Simulation summary

With rVV10, we obtain for C10H5ClS3 (P-1) a hole conductivity effective mass (directional harmonic mean) of 3.383 m_0. Calculations on VCr2CoRh4 (I4/mmm) with PBEsol (remark: doubtful) yield a near-Fermi-level density of states (DOS, window half-width ≈ 0.2 eV) of 1.134 states/eV per atom, a spin polarisation in the vicinity of the Fermi level of 25.43 % and a maximum local spin moment of 1.418 μ_B. With r2SCAN, we obtain for V2Si5C7 (R3m) a theoretical band gap of 0.00 eV. Calculations on La4AgS7 (C2/m) with SevenNet-0 (machine-learned potential) yield a Voigt–Reuss–Hill shear modulus of 16.76 GPa, a Young's modulus (Voigt–Reuss–Hill average) of 46.17 GPa, a Poisson's ratio ν_H in the Hill approximation of 0.378, an aggregate compressional wave velocity V_P of 4.176 km s⁻¹, a polycrystalline transverse sound velocity of 1.851 km s⁻¹ and a Debye temperature from elastic constants of 212.4 K. With DD-RSH-CAM, we obtain for SrSnO3 (R-3) a theoretical band gap of 5.89 eV. Experimentally, SrSnO3 (Pnma) has an optical gap of 4.1 eV (roughly, an indirect gap, at an unstated temperature). Calculations on CdHfN2 (I41/amd) with PBEsol yield a K_0 of 191 GPa. With PBEsol, we obtain for Li7TaO6 (R3) a formation energy of -2.25 eV atom⁻¹. Calculations on Fe3CoPt4 (C2/m) with EAM (force field) (remark: without LO-TO splitting) yield a highest phonon wavenumber at q = 0 (without LO–TO splitting) of 237 cm⁻¹. With r2SCAN+D3(BJ), we obtain for Bi3S3Te2 (I4/mmm) a near-Fermi-level density of states (DOS, window half-width ≈ 0.4 eV) of 0.459 states/eV per atom. With PBEsol, we obtain for RbTlLi2Cd2Te4 (C222) a theoretical lowest direct bandgap of 1.579 eV. Calculations on Cd4Sn2S3Te3 (P3m1) (same cell size and shape as Pb4Sn2S3Te3) with r2SCAN yield a ⟨d_NN⟩ of 2.757 Å and an average nearest-neighbor distance at the 6-coordinate Cd site of 3.127 Å. Calculations on C11H17NO3 (P1) (4 GPa) with BEEF-vdW yield a mean atomic volume of 7.4 A^3/atom. When C11H17NO3 (P1) at ambient pressure is measured, the volume is 8.79 Å³/atom (150 K, diffraction).